Calculated properties

Crystal  Symmetry  System  Theory  Remark  Result  experiment
HfZrN2  P-6m2  -2% uniaxial strain along [0001]  r²SCAN  -  lattice constant a 3.171 Å; lattice constant c 21.38 Å; density 10.62 g/cm³; mean distance to the nearest neighbour 2.260 Å; shortest distance from N to its first shell of neighbours 2.248 Å; longest distance from N to its first shell of neighbours 2.284 Å  -
Ga1 Ge1 Sb1 Se4  -  2D sheet  HSE06@PBE  -  electron affinity 4.68 eV  -
TiVCSn  Pmm2  at 10 GPa  GGA-PBE  -  lattice constant a 2.910 Å; lattice constant b 2.985 Å; lattice constant c 7.352 Å; density 5.968 g/cm³; mean distance to the nearest neighbour 2.143 Å; mean distance from the Ti site to its 8 nearest neighbours 2.833 Å  -
As1 B2 Sb1  P3m1  -  GGA-PBEsol  -  theoretical smallest direct gap 1.038 eV  -
N4 Nb3 Ta1  Pmm2  biaxially strained by +3% in the (001) plane  PET-OMat-S (machine-learned potential)  without LO-TO splitting  highest zone-center phonon frequency 598 cm⁻¹  -
NiSi2  Fm-3m  -  GGA-PBE  -  density of states within about 0.2 eV of the Fermi level 0.303 states/eV per atom; mean Fermi velocity 6.866 10⁵ m/s  -
MnFe2Pt4Ni5  Pmm2  -  LDA  -  lattice constant a 3.621 Å; lattice constant b 3.640 Å; lattice constant c 10.98 Å; density 14.23 g/cm³; mean distance to the nearest neighbour 2.539 Å; shortest distance from Fe to its first shell of neighbours 2.512 Å  -
Ca1 Ga2 Se4  I4̄  -  PET-OMAD-S (machine-learned potential)  -  bulk modulus 27 GPa  -
Al5 As4 P1  R3m  biaxially strained by -1% in the (0001) plane  PET-OMat-S (machine-learned potential)  -  volume 22.6 Å³ per atom  -
O6 Pb1 Sr1 Ti2  P4mm  -  GGA-PBEsol  without LO-TO splitting  highest zone-center phonon frequency 774 cm⁻¹  -
Al6 Co2 Cu1 Ni1 Pt2  Pmm2  +0.8% axial strain in the [001] direction  GGA-PBEsol  -  volume 12.8 Å³ per atom  -
Mn1 Ni2 P2 Sc1  Pmn2₁  biaxially strained by +2% in the (001) plane  GGA-PBEsol  -  longest distance from Sc to its first shell of neighbours 2.878 Å; strain normal to the (001) plane -1.287 %  -
Y2Sc5InN8  C222  -  SCAN  -  formation energy -1.83 eV per atom  -
Hf2TiO6  Immm  -  r²SCAN  -  theoretical band gap 1.97 eV  -
Hf5 N8 Nb3  P2/m  -1% axial strain in the [100] direction  PET-OMAD-S (machine-learned potential)  -  volume 11.0 Å³ per atom  -
Mo1 O6 W1  Imma  at 3 GPa  GGA-PBEsol  -  theoretical band gap 0.17 eV  -
monoclinic BaBiO₃  C2/m  -1% axial strain in the [010] direction  BLYP  doubtful: the gap is so narrow that the bands may be crossed or inverted  theoretical band gap 0.11 eV  -
Ag1 Cl4 Sb1  C2/m  -  r2SCAN+D3(BJ)  -  theoretical band gap 1.92 eV  -
Ga2 Se1 Te1  R3m  biaxially strained by -1% in the (0001) plane  PBE+D3(BJ)  without LO-TO splitting  highest zone-center phonon frequency 292 cm⁻¹  -
Nb2CSi  R-3m  -  PET-MAD-S 1.6 (machine-learned potential)  -  bulk modulus 197 GPa  -
Cu2 Li1 Na1 Se2  Immm  -  GGA-PBEsol  -  volume 25.0 Å³ per atom  -
PtCo7Ge7Si  Cm  -3% biaxial strain in the (010) plane, other dimensions held  r2SCAN+rVV10  -  energy relative to the unstrained cell 34.59 meV/atom; mean in-plane stress, positive in tension -15.08 GPa  -
HfWO5  Pmn21  -1.5% uniaxial strain along [100], other dimensions held  HSE06@PBE  -  theoretical smallest direct gap 2.545 eV  -
Ge4 Si3 Sn1  R3m  -  GGA-PBE  -  volume 23.8 Å³ per atom  -
Mg1 O2 Zn1  R3̄m  uniaxial ε_[0001] = +4.5%, ε⊥ = 0  r2SCAN+rVV10  -  theoretical band gap 2.66 eV  Mg1 O2 Zn1 (alloy, P63mc): band gap = 4.5 eV (film)
Ga2 Ge2 Te5  P3̄m1  biaxially strained by +1.5% in the (0001) plane  rev-vdW-DF2  -  mean in-plane stress, positive in tension 1.016 GPa  -
In4 P3 Sb1  P3m1  -  optB88-vdW  -  formation energy -0.15 eV per atom  -
BiSbSeTe2  -  sheet  rVV10  doubtful  ionization potential 5.42 eV  -
O6 Pt1 S1 Sr2  C2/m  -  GGA-PBE  doubtful: it includes the strain energy of another functional's geometry  formation energy -1.59 eV per atom  -
SrCaTi2O6  I-42m  -4.5% biaxial strain in the (001) plane  optB88-vdW  doubtful  mean electron effective mass 1.05 electron masses  -
HfCo6Ge6  P6/mmm  -  GGA-PBE  -  density of states within about 0.4 eV of the Fermi level 0.676 states/eV per atom  -
As2 Bi1 Ga3  I4̄m2  -  PET-OMAD-S (machine-learned potential)  without LO-TO splitting  highest zone-center phonon frequency 239 cm⁻¹  -